GGA-PBEsol predicts that AgF (No. 221) (-2% (001) biaxial strain) has a softest optical mode frequency at q = 0 (negative if unstable) of 155.4 1/cm.

GGA-PBEsol predicts that ordered CeTe0.5S0.5 (No. 123) (+1% (100) biaxial strain) (remark: doubtful) has an average DOS within approximately ±0.2 eV of the Fermi level of 3.324 states/eV per atom and a spin polarization ratio near the Fermi energy of 65.04 %.

GGA-PBE predicts that BiLuO6Sc2 (No. 123) (using the LuBiAl2O6 cell parameters) (remark: doubtful) has an orientationally averaged effective hole mass (harmonic average) of 0.779 m_0.

Stillinger-Weber (force field) predicts that ordered Zn0.5Hg0.5Se0.5Te0.5 (No. 25) (under biaxial strain of +4.5% in the (001) plane, other dimensions fixed) has an E_strained − E_unstrained of 38.37 meV per atom and a mean in-plane normal stress in the tension-positive convention of 4.527 GPa.

SevenNet-l3i5 (machine-learned potential) gives rhombohedral BaO3Ti a ΔE relative to P4mm of -3.46 meV per atom.

PBE+rVV10L predicts that a freestanding sheet of Bi3SbSe2Te4 (biaxial in-plane strain ε = +0.75%) has a calculated energy gap of 0.84 eV.

GGA-PBE gives O4SiZr (No. 65) (using the TiSiO4 cell parameters) a calculated lowest direct bandgap of 1.270 eV.

GGA-PBE gives GeSi3TaTi (No. 5) a lattice constant a of 4.872 Å, a lattice parameter b of 8.432 Å, a cell parameter along the c axis of 4.973 Å, a mass density of 7.176 g/cm3, an average nearest-neighbor distance ⟨dNN⟩ of 2.570 Å and a β angle of the conventional unit cell of 119.1 °.

PET-OMat-S (machine-learned potential) gives Au2GeS3 (No. 43) a mean atomic volume of 23.4 Å3/atom.

GGA-PBEsol predicts that Mg2Si (No. 225) has a GH of 46.25 GPa, a Hill-averaged Young's modulus of 109.0 GPa, a C11 of 119.1 GPa, a C12 of 25.21 GPa, a C44 of 45.80 GPa and a Poisson's ratio from the Hill-averaged bulk and shear moduli of 0.178. In the lab, it shows a shear modulus of 47.6 GPa (single crystal, isotropic average of measured single-crystal elastic constants), a Young's modulus of 117 GPa, a C11 of 121 GPa, a C12 of 22 GPa, a C44 of 46.4 GPa (single crystal, 298 K, adiabatic) and a Poisson's ratio of 0.18.

r²SCAN gives NbBi2O6 (Pbca) an average DOS within approximately ±0.4 eV of the Fermi level of 0.423 states/eV per atom.

GGA-PBE gives O4TiV (No. 15) a lattice constant a of 9.208 Å, a lattice parameter b of 5.857 Å, a cell parameter along the c axis of 9.218 Å, a mass density of 4.350 g/cm3, an average nearest-neighbor distance ⟨dNN⟩ of 1.885 Å and a β angle of the conventional unit cell of 90.53 °.

r²SCAN gives InGaTe2 (I4/mcm) (at 4 GPa, started as P4/ncc) an enthalpy difference with respect to the I222 structure of -58.66 meV per atom.

PBE0@PBE predicts that ordered W0.5Mo0.5O3 (No. 6) has a calculated energy gap of 3.73 eV.

GFN1-xTB (tight binding) predicts that beta-Si3N4 (P63/m) (started as P63) has a ΔE relative to P63/m of 0.00 meV per atom.

GGA-PBEsol predicts that MgO3Zn2 (No. 156) has a lattice constant a of 3.256 Å, a cell parameter along the c axis of 15.50 Å, a mass density of 4.739 g/cm3, an average nearest-neighbor distance ⟨dNN⟩ of 1.973 Å, a shortest Mg–X distance (X in the first shell) of 1.963 Å and a first-shell Mg bond distance (max.) of 1.986 Å.

GGA-PBE gives Na2O3Pt (No. 70) (-3% (001) biaxial strain) (remark: doubtful) a me* of 1.75 m_0.

r2SCAN+rVV10 gives B2GaN3 (No. 42) a mass density of 3.608 g/cm3, an average nearest-neighbor distance ⟨dNN⟩ of 1.517 Å, a lattice constant a of 6.401 Å, a lattice parameter b of 8.165 Å, a cell parameter along the c axis of 4.697 Å and a mean distance d_avg of the 3 nearest atoms from the Ga site of 1.822 Å.

GGA-PBEsol gives F3Ga4N3 (No. 5) an orientationally averaged effective hole mass (harmonic average) of 1.202 m_0.

GGA-PBE predicts that Au2C2Mg (No. 164) has an average DOS within approximately ±0.2 eV of the Fermi level of 0.544 states/eV per atom.

SevenNet-0 (machine-learned potential) gives Al2As3Ga (No. 156) (using the GaAl2P3 cell parameters) a C44 of 20.96 GPa, a Poisson's ratio from the Hill-averaged bulk and shear moduli of 0.393, an aggregate compressional wave velocity VP of 5.438 km s⁻¹, an aggregate shear-wave velocity VS of 2.285 km s⁻¹ and a θD from elastic constants of 279.5 K.

revPBE predicts that wurtzite BN (-0.8% (10-10) biaxial strain) has a mean atomic volume of 5.9 Å3/atom. In experiments on unstrained BN (F-43m), the volume is 5.91 Å³/atom (diffraction).

GGA-PBEsol gives marcasite-type RuTe2 (Pnnm) a lattice constant a of 5.266 Å, a lattice parameter b of 6.382 Å, a cell parameter along the c axis of 4.016 Å, a mass density of 8.766 g/cm3 and an average nearest-neighbor distance ⟨dNN⟩ of 2.611 Å. Experiment gives RuTe2 (Pnnm) a = 5.292, b = 6.404, c = 4.012 Å (diffraction, on the paper's own axes). Experiment gives RuTe2 (pyrite, Pa-3) a density of 9.066 g/cm³.

GGA-PBE predicts that ordered In0.75Ga0.25As (No. 38) (pressurized to 6 GPa) has a first-shell In bond distance (max.) of 2.611 Å and a relative change in volume ΔV/V0 of -9.049 %.

GGA-PBE gives ordered Sn0.5Si0.5O2 (No. 65) (-0.5% strain applied along the [001] axis) a first-shell O bond distance (max.) of 2.297 Å and a mean strain normal to the load axis of 0.157 %.

GGA-PBEsol predicts that O3SrZr (No. 38) has a calculated lowest direct bandgap of 3.704 eV.

r²SCAN gives ordered GaP0.5As0.25Sb0.25 (No. 8) a bulk modulus K of 72 GPa.

r²SCAN gives AlBBaF2O3 (No. 190) (+1.5% strain applied along the [0001] axis) an E_strained − E_unstrained of 0.474 meV per atom and a uniaxial stress σ (positive in tension) of 1.239 GPa.

r2SCAN+rVV10 predicts that As2Cl2ScTa (No. 10) has an average DOS within approximately ±0.2 eV of the Fermi level of 0.366 states/eV per atom.

HSE predicts that SbGaAs2 (Pm) has a calculated lowest direct bandgap of 0.609 eV.

GGA-PBEsol gives HfO4Sn (No. 65) (+1.2% strain applied along the [100] axis) a first-shell O bond distance (max.) of 2.098 Å and a mean strain normal to the load axis of -0.177 %.

GGA-PBEsol predicts that ordered Cd0.5Zn0.5S (No. 156) (+1% (0001) biaxial strain) (remark: without LO-TO splitting) has a highest phonon wavenumber at q = 0 (without LO–TO splitting) of 322 1/cm.